Computed values

Compound; Space group; System; measured; Method; Result
Li3SbNi2O6; C2/m; -; ordered moment 1.62 μB (for Ni, at a low temperature, by neutron diffraction, on a powder); DFT (PBEsol); largest single-site spin moment (m_max) 1.545 Bohr magnetons
LaOs2B2; Fddd; neutral B vacancy, 30-atom cell; -; DFT (r2SCAN); "average outward movement of the atoms coordinating the defect site -0.153 Å; maximum host-atom displacement 0.253 Å"